| Compound | Symmetry | Theory | Result | lab value |
|---|---|---|---|---|
| CuAl2-type FeGe2 | - | DFT-HSE06 | N(E) within ~0.2 eV of EF 0.249 states/eV per atom; electron spin polarization in an energy window around EF 31.94 %; highest spin moment of any atom 2.678 Bohr magnetons | ordered moment 1.2 μB (tetragonal Al2Cu type, for Fe) |
| Ti2PdCu | #123 | PBEsol+SOC | N(E) within ~0.2 eV of EF 1.368 states/eV per atom | - |
| Ba2RuRhPb2 | #115 | DFT-PBEsol | N(E) within ~0.2 eV of EF 0.762 states/eV per atom; Hill-averaged shear modulus GH 18.58 GPa; modulus of elasticity (Hill average) 48.01 GPa; C11 88.97 GPa; C12 39.04 GPa; C13 20.15 GPa | - |
| ZnZrRuRh | #216 | DFT-PBEsol | N(E) within ~0.2 eV of EF 0.712 states/eV per atom; mean Fermi velocity ⟨vF⟩ 3.996 10⁵ m/s; Hill-averaged shear modulus GH 73.53 GPa; modulus of elasticity (Hill average) 196.1 GPa; C11 271.8 GPa; C12 158.8 GPa | - |